Compound, Space group, Method, Result, lab value
Cs2K2Cd3O5, "P-1, no. 2", DFT-HSE06, computed band gap 2.60 eV, -
Ba5(AsO4)3S, "P21/m, no. 11", DFT-r2SCAN, effective density of valence states at 300 K 1.6e+20 per cm³; distance to the next valence band of its spin 0.21 eV; distance to the valence top of the other spin 0.33 eV, -
cubic perovskite lead hafnate, -, DFT-HSE06, computed band gap 3.50 eV, "PbHfO3 (perovskite, Pbam): band gap 3.4 eV (optical measurement)"
YScAgIn, "F-43m, no. 216", DFT-r2SCAN, bulk modulus 74 GPa, -
PtCrHfO6, P42nm, DFT-r2SCAN, other spins edge below the valence band top 0.36 eV; other spins edge above the conduction band bottom 0.94 eV, -
BiTa3(PO4)6, "R3, no. 146", DFT-r2SCAN, energy of formation -2.57 eV/atom, -
CsCN3O6, "P21/c, no. 14", DFT-r2SCAN, mean electron mass 17.00 m_e, -
YMg3Ga2, "Immm, no. 71", DFT-r2SCAN, elastic constant (C44) 32.8 GPa; elastic constant (C55) 45.5 GPa; elastic constant (C66) 30.1 GPa, -
NaV5Te8, "Cm, no. 8", r2SCAN+rVV10, Neel temperature 388 K; mean field temperature 732 K; Curie Weiss temperature 598 K; magnon bandwidth 363 meV; fastest magnon speed 14 km/s; slowest magnon speed 10 km/s, -
K2PbMgCl6, P21/c, r2SCAN+rVV10, energy of formation -2.02 eV/atom, -
Sc3RhO, "I4/mcm, no. 140", DFT-r2SCAN, log moment slope with log volume 0.30; hydrostatic bulk modulus 127 GPa, -
CaYAgS3, "Cmcm, no. 63", DFT-r2SCAN, nearest neighbours (Ag–S) 2.48 Å; nearest neighbours (Y–S) 2.77 Å; nearest neighbours (Ca–S) 2.83 Å, -
aluminum fluoride, "Im-3, no. 204", DFT-r2SCAN, bulk modulus 54 GPa, "AlF3 (R-3c): bulk modulus 53.06 GPa (powder, 295 K, diamond-anvil X-ray diffraction)"
BaCaMn2O5, "P4/mmm, no. 123", r2SCAN+U, energy of formation -2.60 eV/atom, -
Fe2Pt3Cu2, "Cmmm, no. 65", DFT-r2SCAN, "electrons per atom (filled shells, Fe 3d) 6.5; band centre from the Fermi level (filled shells, Fe 3d) -3.31 eV; electrons per atom (filled shells, Pt 5d) 9.1; band centre from the Fermi level (filled shells, Pt 5d) -3.56 eV; electrons per atom (filled shells, Cu 3d) 9.8; band centre from the Fermi level (filled shells, Cu 3d) -2.66 eV", -
Sm2CoMnO6, P21/c, r2SCAN+U, elastic constant (C44) 108 GPa; elastic constant (C55) 85.1 GPa; elastic constant (C66) 81.1 GPa; elastic constant (C15) 1.2 GPa; elastic constant (C25) -8.3 GPa; elastic constant (C35) 9.9 GPa, -
LaMg5Ni2, Immm, DFT-r2SCAN, nearest neighbours (Mg–Ni) 2.63 Å; nearest neighbours (La–Ni) 3.07 Å, -
HgCdCl4, C2/m, r2SCAN+rVV10 shifted to the HSE06 gap, onset of direct absorption at 1 per μm 4.13 eV; computed onset above band gap 0.50 eV; onset of direct absorption at 10 per μm 4.71 eV; direct absorption at 589 nm 0.00 per μm; efficiency of an ideal solar cell 0.5 μm thick by direct absorption 0.0 %, -
Nb3W2Mo3, "Immm, no. 71", DFT-r2SCAN, interband ε2 (3 eV) 20; interband ε2 (5 eV) 24, -
Nb2V3Ga, "R-3m, no. 166", DFT-r2SCAN, "electrons per atom (filled shells, Nb 4d) 4.3; band centre from the Fermi level (filled shells, Nb 4d) -1.61 eV; electrons per atom (filled shells, V 3d) 4.0; band centre from the Fermi level (filled shells, V 3d) -1.41 eV; electrons per atom (filled shells, Ga 4s) 1.1; band centre from the Fermi level (filled shells, Ga 4s) -7.27 eV", -
RbLiTeCl6, P312, r2SCAN+rVV10, electron mass (in the ab plane) 2.5 m_e; electron mass (along c) 1.7 m_e, -
Ba4CaS5, R-3m, r2SCAN + spin-orbit coupling, valence split off energy 0.12 eV; valence spin splitting 0.00 meV; valence spin splitting coefficient α 0.00 eV Å; conduction spin splitting 0.00 meV; conduction spin splitting coefficient α 0.00 eV Å, -
C14H16MnN2O6, "P21/c, no. 14", r2SCAN+rVV10, computed band gap 1.69 eV, -
Rb2RhS2, "Immm, no. 71", r2SCAN+rVV10 shifted to the HSE06 gap, refractive index at 589 nm (along a) 0.27; refractive index at 589 nm (along b) 2.42; refractive index at 589 nm (along c) 2.02, -
Ag2Mg3F8, "C2/m, no. 12", r2SCAN + spin-orbit coupling, valence spin splitting 0.00 meV; valence spin splitting coefficient α 0.00 eV Å; conduction spin splitting 0.00 meV; conduction spin splitting coefficient α 0.00 eV Å, -
ZrCoNi, "Imma, no. 74", DFT-r2SCAN, field gradient Vzz (Zr) -0.94 ×10²¹ V/m²; field gradient's asymmetry (Zr) 0.49; quadrupole coupling size (Zr) 4.01 MHz; highest NQR line (Zr) 1.15 MHz; field gradient Vzz (Co) -2.56 ×10²¹ V/m²; field gradient's asymmetry (Co) 0.42, -
ZrNiPtIn, "F-43m, no. 216", DFT-r2SCAN, nearest neighbours (Ni–In) 2.80 Å; nearest neighbours (Zr–Ni) 2.80 Å; nearest neighbours (Zr–Pt) 2.80 Å, -
Rb2CuFeCl6, "Fm-3m, no. 225", r2SCAN+U, mean electron mass 0.93 m_e, -
KAgTiBr6, "P-31c, no. 163", r2SCAN+rVV10, mean electron mass 4.60 m_e, -
Pd4Au5Zn2, "P2/m, no. 10", DFT-r2SCAN, interband ε2 (0.5 eV) 51; interband ε2 (0.75 eV) 27; interband ε2 (1 eV) 19; interband ε2 (1.25 eV) 18; interband ε2 (1.5 eV) 16; interband ε2 (2 eV) 16, -
Rb2HfH6, "Ama2, no. 40", r2SCAN shifted to the HSE06 gap, refractive index at long wavelengths 1.88; electronic permittivity 3.54; refractive index at 589 nm 1.94; birefringence at long wavelengths 0.075; birefringence at 589 nm 0.088; Abbe number 23, -
Ag2Mo3OSe6, "P-62m, no. 189", DFT-r2SCAN, nearest neighbours (O–Se) 2.28 Å; nearest neighbours (Ag–Se) 2.52 Å; nearest neighbours (Mo–Se) 2.52 Å, -